* PtRuCuAl (P4₂/mmc), on the lattice of PtAgCuAl: PBEsol resistivity at 300 K 50.9 μΩ cm
* Sc3AlN (P63/mmc): r2SCAN resistivity at 300 K 57.5 μΩ cm [observed: Sc3AlN (Pm-3m): resistivity = 41.2 μΩ cm (single crystal, film, 295 K)]